We ran r²SCAN on CaCuO2 [P21/m] (at 6 GPa) and found that its a-axis length is 3.391 Å, its lattice parameter b is 4.356 Å, its lattice constant c is 6.609 Å, its density ρ is 4.832 g/cm^3, its mean nearest-neighbour (NN) spacing is 1.944 Å and its shortest Cu–X distance (X in the first shell) is 1.845 Å. When K2TeBr4I2 [#12] (-2% biaxial strain parallel to (010)) is calculated with HSE, the a-axis length is 13.40 Å, the lattice parameter b is 7.917 Å, the lattice constant c is 7.872 Å, the density ρ is 3.737 g/cm^3, the mean nearest-neighbour (NN) spacing is 2.915 Å and the shortest Te–X distance (X in the first shell) is 2.707 Å. We ran GGA-PBEsol on Gd3AlO [#115] (under 3 GPa pressure) and found that its a-axis length is 4.674 Å, its lattice constant c is 4.677 Å, its density ρ is 8.366 g/cm^3, its mean nearest-neighbour (NN) spacing is 2.530 Å, its shortest Al–X distance (X in the first shell) is 3.301 Å and its longest Al–neighbour distance in the first coordination sphere is 3.311 Å. When CaAu2Sn7 [#139] (uniaxially strained by +0.75% along [001]) is calculated with r²SCAN, the a-axis length is 4.688 Å, the lattice constant c is 23.92 Å, the density ρ is 7.990 g/cm^3, the mean nearest-neighbour (NN) spacing is 2.998 Å, the shortest Sn–X distance (X in the first shell) is 2.898 Å and the longest Sn–neighbour distance in the first coordination sphere is 3.429 Å. When Zr4TiTaN6 [#38] is calculated with r²SCAN, the a-axis length is 5.444 Å, the lattice parameter b is 3.110 Å, the lattice constant c is 16.16 Å, the density ρ is 8.227 g/cm^3, the mean nearest-neighbour (NN) spacing is 2.222 Å and the shortest Ti–X distance (X in the first shell) is 2.205 Å. When Ga6N4PAs [#156] is calculated with r²SCAN, the a-axis length is 3.423 Å, the lattice constant c is 17.03 Å, the density ρ is 5.577 g/cm^3 and the mean nearest-neighbour (NN) spacing is 2.035 Å. When C48H26N20 [#2] (under 3 GPa pressure) is calculated with rVV10, the a-axis length is 6.505 Å, the lattice parameter b is 10.01 Å, the lattice constant c is 13.81 Å, the density ρ is 1.674 g/cm^3, the mean nearest-neighbour (NN) spacing is 1.161 Å and the shortest N–X distance (X in the first shell) is 1.028 Å. As measured, C48H26N20 (P-1) has a = 6.886, b = 10.615, c = 14.45 Å (single crystal, 200 K, single-crystal X-ray diffraction, on the paper's own axes). We ran HSE on Cd3Hg2S5 [#44] (+1.5% biaxial strain parallel to (001)) and found that its a-axis length is 4.240 Å, its lattice parameter b is 21.18 Å, its lattice constant c is 5.779 Å, its density ρ is 5.750 g/cm^3, its mean nearest-neighbour (NN) spacing is 2.562 Å and its shortest S–X distance (X in the first shell) is 2.558 Å. When MnPtCo3Ni3 [Amm2] (+1% biaxial strain in the (010) plane) is calculated with GGA-PBEsol, the a-axis length is 3.623 Å, the lattice parameter b is 6.931 Å, the lattice constant c is 7.275 Å, the density ρ is 10.96 g/cm^3, the mean nearest-neighbour (NN) spacing is 2.479 Å and the shortest Mn–X distance (X in the first shell) is 2.477 Å. When TiBrI2 [#40] (uniaxially strained by +3% along [010]) is calculated with r2SCAN+D3(BJ), the a-axis length is 6.497 Å, the lattice parameter b is 7.242 Å, the lattice constant c is 11.94 Å, the density ρ is 4.510 g/cm^3, the mean nearest-neighbour (NN) spacing is 2.689 Å and the shortest I–X distance (X in the first shell) is 2.783 Å. We ran r²SCAN on VRh [#123] (under 3 GPa pressure) and found that its a-axis length is 2.708 Å, its lattice constant c is 3.611 Å, its density ρ is 9.646 g/cm^3, its mean nearest-neighbour (NN) spacing is 2.632 Å, its shortest V–X distance (X in the first shell) is 2.632 Å and its longest V–neighbour distance in the first coordination sphere is 2.708 Å. Experiment gives VRh (P4/mmm) at ambient pressure a = 2.749, c = 3.595 Å (diffraction). We ran HSE on MgCd4S3Te2 [R3m] (-3% uniaxial strain along [0001]) and found that its a-axis length is 4.368 Å, its lattice constant c is 51.72 Å, its density ρ is 4.811 g/cm^3, its mean nearest-neighbour (NN) spacing is 2.597 Å, its shortest S–X distance (X in the first shell) is 2.522 Å and its longest S–neighbour distance in the first coordination sphere is 2.609 Å. We ran HSE06+D3 on C3H3BrN2O3 [P21/m] (-1% biaxial strain in the (001) plane) and found that its a-axis length is 6.763 Å, its lattice parameter b is 6.327 Å, its lattice constant c is 7.061 Å, its density ρ is 2.235 g/cm^3, its mean nearest-neighbour (NN) spacing is 1.270 Å and its shortest N–X distance (X in the first shell) is 1.221 Å. We ran r²SCAN on TiAg [#166] and found that its a-axis length is 2.840 Å, its lattice constant c is 14.61 Å, its density ρ is 7.603 g/cm^3 and its mean nearest-neighbour (NN) spacing is 2.840 Å. When TaRh5 [#65] is calculated with r²SCAN, the a-axis length is 3.849 Å, the lattice parameter b is 11.50 Å, the lattice constant c is 3.862 Å, the density ρ is 13.51 g/cm^3 and the mean nearest-neighbour (NN) spacing is 2.688 Å. When C23H12F3NO6S4 [#2] (under 2 GPa pressure) is calculated with rVV10, the a-axis length is 7.818 Å, the lattice parameter b is 7.289 Å, the lattice constant c is 18.14 Å, the density ρ is 1.975 g/cm^3, the mean nearest-neighbour (NN) spacing is 1.263 Å and the shortest O–X distance (X in the first shell) is 1.217 Å. Experiment gives C23H12F3NO6S4 (P-1) a = 7.927, b = 8.443, c = 18.761 Å (single crystal, 300 K, single-crystal X-ray diffraction, on the paper's own axes). When Co2Ru4Ni6Cu3 [C2/m] (-2.25% uniaxial strain along [010]) is calculated with GGA-PBEsol, the a-axis length is 4.457 Å, the lattice parameter b is 7.495 Å, the lattice constant c is 10.19 Å, the density ρ is 10.39 g/cm^3, the mean nearest-neighbour (NN) spacing is 2.482 Å and the shortest Co–X distance (X in the first shell) is 2.498 Å. We ran GGA-PBEsol on ScTiMn4 [#216] (↑↑↓↓) and found that its a-axis length is 6.741 Å, its density ρ is 6.778 g/cm^3 and its mean nearest-neighbour (NN) spacing is 2.516 Å. We ran r²SCAN on Co3Si [#194] (uniaxially strained by +3% along [1-100]) and found that its a-axis length is 4.993 Å, its lattice constant c is 3.884 Å, its density ρ is 8.274 g/cm^3, its mean nearest-neighbour (NN) spacing is 2.410 Å, its shortest Co–X distance (X in the first shell) is 2.409 Å and its longest Co–neighbour distance in the first coordination sphere is 2.507 Å. Experiment gives unstrained Co3Si (P63/mmc) a = 4.98, c = 4.07 Å (powder). We ran GGA-PBEsol on Pt2Te3 [R-3m] and found that its a-axis length is 4.011 Å, its lattice constant c is 50.45 Å, its density ρ is 10.96 g/cm^3 and its mean nearest-neighbour (NN) spacing is 2.654 Å. When it is measured, a = 4.003, c = 50.89 Å (diffraction). When Ge3Si [#12] (uniaxially strained by +1% along [100]) is calculated with r²SCAN, the a-axis length is 26.25 Å, the lattice parameter b is 3.966 Å, the lattice constant c is 6.860 Å, the density ρ is 4.593 g/cm^3, the mean nearest-neighbour (NN) spacing is 2.416 Å and the shortest Si–X distance (X in the first shell) is 2.376 Å. We ran r²SCAN on TiMn2Fe5 [#139] (+1.5% biaxial strain parallel to (001)) (remark: doubtful) and found that its a-axis length is 3.632 Å, its lattice constant c is 16.12 Å, its density ρ is 6.824 g/cm^3, its mean nearest-neighbour (NN) spacing is 2.569 Å, its shortest Mn–X distance (X in the first shell) is 2.569 Å and its longest Mn–neighbour distance in the first coordination sphere is 2.711 Å. When Hf4FeIr3 [I4/mmm] is calculated with GGA-PBEsol, the a-axis length is 4.519 Å, the lattice constant c is 13.11 Å, the density ρ is 16.70 g/cm^3 and the mean nearest-neighbour (NN) spacing is 2.748 Å. When 18R-SnSe2 is calculated with r2SCAN+D3(BJ), the a-axis length is 3.826 Å, the lattice constant c is 55.93 Å, the density ρ is 5.832 g/cm^3 and the mean nearest-neighbour (NN) spacing is 2.713 Å. In the lab, SnSe2 (trigonal, P-3m1) shows a density of 6.01 g/cm³.